First-principles data

Formula, Symmetry, Theory, Volume [Å³/atom], experiment
La-Mg-Zn compound La₄MgZn₂, "R3̄m, No. 166", r2SCAN meta-GGA, 30, -
Ca-Mg-Sn compound CaMg₂Sn₂, "I4/mmm, No. 139", r2SCAN meta-GGA, 27, -
Sc3Ru2RhAl3, P-62m, r2SCAN meta-GGA, 17, -
Sc-Ni-Ru-Zn compound ScNiRuZn, "Pmmm, No. 47", r2SCAN meta-GGA, 14, -
Ag6TcBr12, R-3, r2SCAN+rVV10, 27, -
Ba-Ru-Ga compound Ba₂Ru₂Ga₅, "P4/mmm, No. 123", r2SCAN meta-GGA, 26, -
MnV₃S₆ (manganese vanadium sulfide), "P6₃22, No. 182", r2SCAN meta-GGA, 17, -
Li2ZrF6, P21/c, r2SCAN meta-GGA, 11, "volume 10.71 Å³/atom (293 K, diffraction)"
Sr-Ag-In compound SrAgIn₄, "Cmcm, No. 63", r2SCAN meta-GGA, 26, -
NiPtSe4, P2/m, r2SCAN+rVV10, 19, -
Y-Ni compound Y₂Ni₁₇, "R3̄m, No. 166", r2SCAN meta-GGA, 12, -
Ta4Fe7Ge6, Im-3m, r2SCAN meta-GGA, 14, -
Ba₃Mg₂Sb₄ (barium magnesium antimonide), "C2/m, No. 12", r2SCAN+rVV10, 35, -
C₂Hf₄PSi, "P6̄m2, No. 187", r2SCAN meta-GGA, 15, -
La-Au-Al compound LaAuAl₆, "P4/mmm, No. 123", r2SCAN meta-GGA, 20, -
ZrPdCu2, Pmmn, r2SCAN meta-GGA, 15, -
Ta-Mn-Al compound Ta₄Mn₅Al, "P4/mmm, No. 123", r2SCAN meta-GGA, 14, -
C₂S₂ScZr₃, "P3m1, No. 156", r2SCAN meta-GGA, 15, -
Ta-Zn-Al compound TaZnAl, "Imma, No. 74", r2SCAN meta-GGA, 15, -
PbAl2GeO6, C2/c, r2SCAN meta-GGA, 14, -
O₆Rb, "C2/c, No. 15", r2SCAN meta-GGA, 15, -
Pu-Ru-Ag compound Pu₂RuAg, "P4/mmm, No. 123", r2SCAN meta-GGA, 22, -
RbRhAs (rubidium rhodium arsenide), "P4/nmm, No. 129", r2SCAN+rVV10, 30, -
Sc-Rh-Ir compound ScRh₆Ir, "P4/mmm, No. 123", r2SCAN meta-GGA, 14, -
Mg₃HgCl₈ (magnesium mercury chloride), "R3̄m, No. 166", r2SCAN+rVV10, 23, -
Ba₂Pd₃PtAs₄ (barium palladium platinum arsenide), "P4̄m2, No. 115", r2SCAN meta-GGA, 21, -
FrCuF₃ (francium copper fluoride), "P4/mbm, No. 127", r2SCAN meta-GGA, 18, -
CeCsGeTe₃, "Cmcm, No. 63", r2SCAN+rVV10, 40, -
Mo-Pt-Ag compound MoPt₆Ag, "P4/mmm, No. 123", r2SCAN meta-GGA, 15, -
half-Heusler BiCePd, -, r2SCAN+rVV10, 27, -
Pt₅Al₂Si (platinum aluminum silicide), "Pbam, No. 55", r2SCAN meta-GGA, 15, -
Zr-Pd-Pt-Zn compound Zr₃PdPt₂Zn₃, "P6̄2m, No. 189", r2SCAN meta-GGA, 17, -